When the neutral zirconium vacancy in Zr2HfCN2 (P-3m1) (24-site supercell, all Δμ = 0 relative to the elemental phases) is calculated with SevenNet-l3i5 (machine-learned potential), the energy of formation is 4.80 eV. Measurements on Na3Sb (hexagonal, P63/mmc) find an electron affinity of 2.5 eV (n-type). We ran DFT (r2SCAN) on the Na3As-type trisodium antimonide(0001) surface (4.8 Å thick film) and found that its E_vac − E_CBM is 1.81 eV. When a nanosheet of niobium(IV) oxide (P6_3/mmc) (3-layer) is calculated with PBE+D3(BJ), the cleavage energy is 0.48 J/m^2. When a nanosheet of zirconium chloronitride is calculated with PBE0@PBE, the E_vac − E_CBM is 3.83 eV. When a phosphorus substitutional on selenium in WSeTe (P6_3mc) (substitution level 1/8) is calculated with PBE+D3(BJ), the calculated maximum gap around the Fermi energy is 0.213 eV and the calculated energy gap between occupied and unoccupied states is 0.000 eV. When a nanosheet of In3AlGa2Se6 (indium aluminum gallium selenide) is calculated with DFT-PBE (remark: doubtful: it includes the strain energy of another functional's geometry), the mixing enthalpy ΔH_mix with respect to InGaSe2 and InAlSe2 in the same 2D structure is -2.473 meV/atom. When Pt3TeSe5 (P3m1) is calculated with rev-vdW-DF2, the electronic DOS in a window of about ±0.4 eV centered on the Fermi energy is 0.329 states/eV per atom. When a nanosheet of Ge2SSe (Pmc2_1) (2-layer) is calculated with DFT (LDA) (remark: doubtful), the CBM effective mass is 0.31 m0. When the (100) surface of Sr2HfZrO6 (strontium hafnium zirconium oxide) (I4/m) (8.6 Å thick film) is calculated with DFT-PBEsol, the calculated band gap is 3.68 eV. Experiment gives TaS2 (P63/mmc) a work function of 5.6 eV. We ran DFT (LDA) on a sheet of TaS2 (R-3m) (2 layers) and found that its work function is 5.37 eV. When the (110) surface of RhNiAl2 intermetallic (P4/mmm) (8.4 Å thick film) is calculated with DFT-PBEsol, the electronic DOS in a window of about ±0.2 eV centered on the Fermi energy is 0.471 states/eV per atom. We ran DFT (LDA) on a nanosheet of BiSbTe3 (R-3m) (1-layer slab) and found that its ΔEf is -0.09 eV atom⁻¹. When the cesium hexachlorohafnate(111) surface (Fm-3m) (17.9 Å thick film) is calculated with DFT (LDA), the valence band maximum below the vacuum level is 6.99 eV. When Ga2TeSe (R3m) is calculated with PBEsol+D3, the ΔEf is -0.42 eV atom⁻¹. We ran MS2 on the GaBSb2(11-20) surface (R3m) (8.1 Å thick film) (remark: doubtful: it includes the strain energy of another functional's geometry) and found that its surface energy γ is 0.52 J/m^2. We ran DFT-PBEsol on NbTaNaKO6 (F-43m) and found that its largest normal-mode wavenumber at the simulation cell's Brillouin-zone center is 926.1 1/cm.